DFT results

| formula | symmetry | case | functional | Poisson's ratio (Hill average) | longitudinal speed of sound in a polycrystal [km/s] | transverse speed of sound in a polycrystal [km/s] | elastic Debye temperature [K] | experiment |
|---|---|---|---|---|---|---|---|---|
| zincblende SiGe | F-43m | - | PET-OMAD-S (machine-learned potential) | 0.249 | 5.925 | 3.427 | 409.1 | - |
| wurtzite BP | P63mc | (11-20) in-plane biaxial strain of +2.4% | DFT (PBEsol) | 0.104 | 11.00 | 7.318 | 1039 | unstrained BP (F-43m): Poisson's ratio 0.15 (polycrystal, derived from nanoindentation modulus and X-ray bulk modulus); unstrained BP (adamantine, F-43m): Debye temperature 975 K (single crystal) |
| antifluorite Li2Te | - | external pressure of 4.5 GPa | DFT (PBEsol) | 0.292 | 4.256 | 2.309 | 284.2 | - |
| sphalerite-type CdTe | - | (001) in-plane biaxial strain of +1% | DFT (PBEsol) | 0.344 | 3.209 | 1.566 | 160.8 | unstrained CdTe (cubic, F-43m): Debye temperature 160 K; unstrained CdTe (zincblende, F-43m): Poisson's ratio 0.41, longitudinal speed of sound 3.4 km/s (300 K), transverse speed of sound 1.7 km/s (300 K) |
| rocksalt ScN | - | - | DFT (PBE) | 0.188 | 9.835 | 6.094 | 887.6 | Debye temperature 721 K |
| antifluorite Na2Se | - | - | DFT (PBEsol) | 0.247 | 4.163 | 2.414 | 269.4 | - |
| LiH | Fm-3m | - | PET-OMAD-S (machine-learned potential) | 0.124 | 10.18 | 6.668 | 1097 | Poisson's ratio 0.106 (isotropic average of measured elastic constants), longitudinal speed of sound 10.15 km/s (polycrystal, 298 K, 7Li isotope, Voigt average of single-crystal constants, ultrasound), transverse speed of sound 6.83 km/s (polycrystal, 298 K, 7Li isotope, Voigt average of single-crystal constants, ultrasound), Debye temperature 1190 K (calorimetric, 7Li isotope, low-temperature value) |
| NbFeAs | F-43m | - | PET-OMAD-S (machine-learned potential) | 0.301 | 5.862 | 3.130 | 421.9 | - |
| rocksalt SrS | - | external pressure of 4 GPa | DFT (PBEsol) | 0.265 | 5.532 | 3.128 | 354.7 | - |
| zincblende ZnTe | - | - | DFT (LDA) | 0.296 | 3.915 | 2.109 | 233.3 | Poisson's ratio 0.3 (isotropic average of measured elastic constants), longitudinal speed of sound 3.8 km/s (298 K), Debye temperature 225 K (cubic, single crystal) |
| C15 HfNi2 | Fd-3m | - | DFT (PBEsol) | 0.301 | 5.069 | 2.705 | 380.2 | - |
| Heusler GaRu2Ta | Fm-3m | - | DFT (PBEsol) | 0.291 | 5.786 | 3.140 | 428.9 | - |
| B1 CsCl | - | - | DFT (LDA) | 0.329 | 2.848 | 1.437 | 142.3 | CsCl (CsCl type, Pm-3m): Poisson's ratio 0.265 (286 K, Hill average from single-crystal constants, ultrasonic pulse), longitudinal speed of sound 2.809 km/s (298 K, Hill average from single-crystal constants, ultrasonic pulse), transverse speed of sound 1.586 km/s (298 K, Hill average from single-crystal constants, ultrasonic pulse), Debye temperature 160.5 K (298 K, from elastic constants, Hill average from single-crystal constants) |
| MgO | Fm-3m | +1.5% shear strain between [001] and [110] | DFT (PBEsol) | 0.187 | 9.523 | 5.911 | 920.3 | unstrained MgO (Fm-3m): transverse speed of sound 6.04 km/s (isotropic average); unstrained MgO (periclase, Fm-3m): longitudinal speed of sound 9.68 km/s (298 K, isotropic average from elastic moduli), Debye temperature 942 K; unstrained MgO (rock salt, Fm-3m): Poisson's ratio 0.183 (300 K, Hill average from single-crystal constants, ultrasonic pulse) |
| antifluorite K2Se | Fm-3m | - | DFT (PBEsol) | 0.285 | 3.514 | 1.927 | 192.2 | - |
| CsCl-type CsBr | Pm-3m | - | DFT (PBEsol) | 0.250 | 2.482 | 1.433 | 140.9 | Poisson's ratio 0.27, longitudinal speed of sound 2.478 km/s (CsCl type, single crystal, 298 K, Hill average of single-crystal constants, ultrasonic pulse), transverse speed of sound 1.408 km/s (CsCl type, single crystal, 298 K, Hill average of single-crystal constants, ultrasonic pulse), Debye temperature 149 K (CsCl structure, 298 K, from elastic constants) |